GGA-PBEsol run on Heusler YPd₂Sn, under an applied pressure of 7.5 GPa finished: volume = 17.8 A^3/atom; vs expt.: YPd2Sn (Fm-3m) at ambient pressure: volume 18.81 Å³/atom (diffraction)
SCAN+rVV10 run on tungsten carbide (W₄C₃) (Cmmm) finished: volume = 11.1 A^3/atom
GGA-PBEsol run on KGaC₂O₆ (R3̄) finished: volume = 11.9 A^3/atom
r²SCAN run on scandium aluminum nitride (ScAlN₂) (R3̄m), under an applied pressure of 4 GPa finished: volume = 9.7 A^3/atom